{"formula": "GaAl2PAs2", "sg": "P3m1, #156", "case": "+1% biaxial strain in the (0001) plane", "xc": "DFT (PBEsol)", "volume [Å³ per atom]": 22.3}
{"formula": "Nb2WMo2", "sg": "C2/m, #12", "case": "+2.4% uniaxial strain along [010], other dimensions held", "xc": "DFT (PBEsol)", "calculated band gap [eV]": 0.00}
{"formula": "HfPtSi", "sg": "Pnma, #62", "case": "+1% biaxial strain in the (001) plane", "observed": "HfPtSi (Pnma): a = 6.55, b = 3.881, c = 7.505 Å (quoted from experiment, on the paper's own axes)", "xc": "DFT (PBEsol)", "lattice constant a [Å]": 6.590, "lattice constant b [Å]": 3.904, "lattice constant c [Å]": 7.441, "density [g/cm³]": 13.94, "mean distance to the nearest neighbour [Å]": 2.547, "shortest distance from Hf to its first shell of neighbours [Å]": 2.725}
{"formula": "PdAu7", "sg": "Cmmm, #65", "case": "-2% uniaxial strain along [100]", "xc": "DFT (PBEsol)", "remark": "doubtful", "energy relative to the unstrained cell [meV/atom]": 1.567}
{"formula": "L12 Fe3Ni", "sg": "Pm-3m", "xc": "PET-OMat-S (machine-learned potential)", "shear modulus (Hill average) [GPa]": 67.61, "Young's modulus (Hill average) [GPa]": 167.5, "elastic constant C11 [GPa]": 132.1, "elastic constant C12 [GPa]": 94.21, "elastic constant C44 [GPa]": 146.6, "Poisson's ratio (Hill average)": 0.239}
{"formula": "In2SbAs", "sg": "P-4m2, #115", "case": "-1.5% uniaxial strain along [001]", "xc": "DFT (PBE)", "mean transverse strain [%]": 0.541}
{"formula": "Sn3PO4F3", "sg": "R3, #146", "case": "-1% biaxial strain in the (0001) plane", "observed": "unstrained Sn3PO4F3 (R3): a = 11.87, c = 4.69 Å (diffraction)", "xc": "DFT (PBE)", "lattice constant a [Å]": 12.20, "lattice constant c [Å]": 4.736, "density [g/cm³]": 4.146, "mean distance to the nearest neighbour [Å]": 1.862, "shortest distance from F to its first shell of neighbours [Å]": 2.117, "longest distance from F to its first shell of neighbours [Å]": 2.320}
{"formula": "LaTi2SbO6", "sg": "Cm, #8", "xc": "DFT (PBEsol)", "shortest distance from Sb to its first shell of neighbours [Å]": 2.182, "longest distance from Sb to its first shell of neighbours [Å]": 2.182}
{"formula": "hcp zinc", "sg": "P6_3/mmc, #194", "case": "at 2 GPa", "observed": "Zn (P63/mmc) at ambient pressure: volume 15.21 Å³/atom (diffraction)", "xc": "DFT (PBEsol)", "volume [Å³ per atom]": 13.9}
{"formula": "14H-silicon carbide", "observed": "SiC (3C, F-43m): smallest direct gap 6.0 eV (298 K)", "xc": "HSE06@PBE", "calculated smallest direct gap [eV]": 3.988}
{"formula": "Sc4AlInN6", "sg": "C2/m", "xc": "DFT (PBE)", "volume [Å³ per atom]": 11.3}
{"formula": "InGaP2", "sg": "P3m1", "xc": "DFT (PBEsol)", "lattice constant a [Å]": 3.986, "lattice constant c [Å]": 6.594, "density [g/cm³]": 4.511, "mean distance to the nearest neighbour [Å]": 2.405, "shortest distance from Ga to its first shell of neighbours [Å]": 2.357, "longest distance from Ga to its first shell of neighbours [Å]": 2.416}
{"formula": "VPt2S6", "case": "sheet", "xc": "DFT (PBE)", "energy of formation [eV per atom]": -0.45}
{"formula": "Ga3Sb2P5", "sg": "Cm", "case": "on the lattice of Ga3Al2P5", "xc": "DFT (PBE)", "remark": "doubtful: a control may not isolate what it is meant to, or may not be quite as described", "mean distance to the nearest neighbour [Å]": 2.378, "mean distance from the Sb site to its 4 nearest neighbours [Å]": 2.693}
{"formula": "Pb4GeCSn2", "sg": "Pm, #6", "xc": "DFT (PBEsol)", "density [g/cm³]": 8.995, "mean distance to the nearest neighbour [Å]": 2.629, "lattice constant a [Å]": 8.096, "lattice constant b [Å]": 3.430, "lattice constant c [Å]": 8.207, "β of the conventional cell [°]": 111.2}
{"formula": "TaCu", "sg": "P-6m2, #187", "xc": "MACE-MPA-0 (machine-learned potential)", "bulk modulus [GPa]": 135}
{"formula": "Ni4N", "sg": "P-43m", "xc": "DFT (PBEsol)", "energy of formation [eV per atom]": 0.15}
{"formula": "cadmium(II) chloride", "sg": "R-3m, #166", "case": "-1.5% biaxial strain in the (0001) plane", "xc": "r²SCAN+D3(BJ)", "strain normal to the (0001) plane [%]": 1.535}
{"formula": "BaPt5", "sg": "P6/mmm, #191", "case": "+1.5% biaxial strain in the (0001) plane, other dimensions held", "xc": "DFT (r2SCAN)", "density of states within about 0.2 eV of the Fermi level [states/eV per atom]": 0.605, "energy relative to the unstrained cell [meV/atom]": 8.205, "mean in-plane stress, positive in tension [GPa]": 4.458}
{"formula": "cubic CsPbCl3", "sg": "Pm-3m", "xc": "DFT (PBE)", "calculated smallest direct gap [eV]": 2.177}
{"formula": "arsenous chloride", "sg": "R-3, #148", "case": "at 1 GPa", "xc": "rSCAN", "remark": "doubtful", "mean electron mass [electron masses]": 1.51}
{"formula": "ScInN2", "sg": "P4/mmm, #123", "xc": "DFT (PBEsol)", "shear modulus (Hill average) [GPa]": 120.8, "Young's modulus (Hill average) [GPa]": 300.1, "elastic constant C11 [GPa]": 381.6, "elastic constant C12 [GPa]": 83.43, "elastic constant C13 [GPa]": 127.1}
{"formula": "HfTiN", "sg": "Cmmm, #65", "case": "+3.6% uniaxial strain along [001]", "xc": "DFT (PBEsol)", "lattice constant a [Å]": 6.908, "lattice constant b [Å]": 7.412, "lattice constant c [Å]": 3.232, "density [g/cm³]": 9.649, "mean distance to the nearest neighbour [Å]": 2.113, "shortest distance from Ti to its first shell of neighbours [Å]": 2.078}
{"formula": "CuSnO2", "sg": "P4mm", "case": "-1% uniaxial strain along [100]", "xc": "PBE+D3(BJ)", "lattice constant c [Å]": 4.064, "density [g/cm³]": 5.914, "mean distance to the nearest neighbour [Å]": 2.027, "shortest distance from O to its first shell of neighbours [Å]": 1.944, "longest distance from O to its first shell of neighbours [Å]": 1.967, "mean transverse strain [%]": 0.456}